Computed values

We ran PBE on tetragonal cesium superoxide (space group I4/mmm) (external pressure of 2 GPa) and found that its average volume per atom is 22.3 Å³ per atom. Experiment gives CsO2 (I4/mmm) at ambient pressure a volume of 24.55 Å³/atom (diffraction).
When Ge₉Si₇ (space group P3m1) (+1% equibiaxial strain in (101̄0)) is calculated with Tersoff (force field), the average volume per atom is 21.7 Å³ per atom.
When MoS₄Ta (space group Pm) is calculated with rev-vdW-DF2, the average volume per atom is 18.4 Å³ per atom.
When ZnSiN2 (space group P-6m2) is calculated with PBE+D3(BJ), the average volume per atom is 11.6 Å³ per atom.
When In2AgCuCl8 (space group P-4) is calculated with PBE, the average volume per atom is 32.2 Å³ per atom.
We ran LDA on AlLuO₆Sc₂ (space group P6̄m2) (external pressure of 16 GPa) and found that its average volume per atom is 10.8 Å³ per atom.
We ran PBEsol on O₉Pb₃SnTi₂ (space group Pm) and found that its average volume per atom is 12.9 Å³ per atom.
When LiSrGaP2 (space group I-4m2) (-1% uniaxial strain along [110]) is calculated with PBEsol, the average volume per atom is 19.1 Å³ per atom.
We ran PBE+D3(BJ) on AlB3N4 (space group Imm2) and found that its average volume per atom is 10.3 Å³ per atom.
We ran r2SCAN on Ag₂CuSn (space group P2₁/m) (-1.5% equibiaxial strain in (010)) and found that its average volume per atom is 17.1 Å³ per atom.
We ran PW91 on nickel monosilicide (NiSi) (space group Pmmn) (+2.4% equibiaxial strain in (001)) and found that its average volume per atom is 12.1 Å³ per atom. In the lab, unstrained NiSi (Pnma) shows a volume of 12.10 Å³/atom (diffraction).
We ran rev-vdW-DF2 on WMoS2Se2 (space group Pm) (+1.5% biaxial strain in the (001) plane) and found that its average volume per atom is 19.6 Å³ per atom.
When Co₂NiS₂Sn₂ (space group C2/m) is calculated with MACE-MPA-0 (machine-learned potential), the average volume per atom is 15.8 Å³ per atom.
We ran PET-OMat-S (machine-learned potential) on AgF₆MnRb₂ (space group Fm3̄m) and found that its average volume per atom is 16.8 Å³ per atom.
We ran SevenNet-l3i5 (machine-learned potential) on O₄TiV (space group Cmmm) (uniaxial [001] strain of -3%) and found that its average volume per atom is 10.5 Å³ per atom.
We ran PBEsol on FeNiPBr (space group P3m1) and found that its average volume per atom is 14.3 Å³ per atom.